Simulation summary

Crystal	Space group	System	Method	Remark	Result	measured
BiBr3	P6322	-3% biaxial strain in the (0001) plane	r2SCAN+D3(BJ)	-	(0001) out-of-plane strain 3.414 %	-
fluorite-type BaCl2	-	-	DFT (LDA)	-	θD from elastic constants 203.9 K	-
tetragonal RuCoNi	I4mm	-	DFT (PBEsol)	doubtful	magnetic moment 0.39 μ_B/atom	-
sulvanite Cu3VS4	-	-	DFT (PBE)	-	effective mass of electrons 1.83 m0	-
cubic CdO	Fm-3m	at 12 GPa	PET-OMat-S (machine-learned potential)	without LO-TO splitting	highest optical phonon frequency at Γ 291 1/cm	CdO (rocksalt, Fm-3m) at ambient pressure: highest zone-centre phonon = 262 cm⁻¹ (infrared measurements)
LN-type ZnTiO3	-	+1% uniaxial strain along [1-100]	rigid-ion Morse (force field)	-	average volume per atom 10.2 Å^3/atom	-
orthorhombic HfTi3O8	Immm	+2.25% biaxial strain in the (001) plane, other dimensions held	AM05	-	hole conductivity effective mass (directional harmonic mean) 2.341 m0; total energy per atom referenced to zero strain 20.62 meV per atom; direction-averaged in-plane stress σip (positive for tension) 12.90 GPa	-
monoclinic Mo3Nb2Cr3N8	Pm	-	DFT (PBEsol)	not the ground state	mean distance d_avg of the 6 nearest atoms from the Mo site 2.163 Å	-
trigonal Ga3NPAs	P3m1	-	DFT (PBEsol)	-	C33 197.0 GPa; C44 44.03 GPa; Poisson's ratio νH in the Hill approximation 0.290; Vickers hardness HV from an empirical formula 6.693 GPa; polycrystalline longitudinal sound velocity 5.423 km s⁻¹; polycrystalline transverse sound velocity 2.950 km s⁻¹	-
Hf2ZrV	Imm2	+0.5% biaxial strain in the (001) plane	PET-OMat-S (machine-learned potential)	-	average volume per atom 20.6 Å^3/atom	-
rhombohedral ScAlO3	R3m	-	GW (G₀W₀@PBE)	-	calculated energy gap 6.42 eV	-
hexagonal HfNb5N6	P-6m2	-	DFT (PBEsol)	-	average volume per atom 10.5 Å^3/atom	-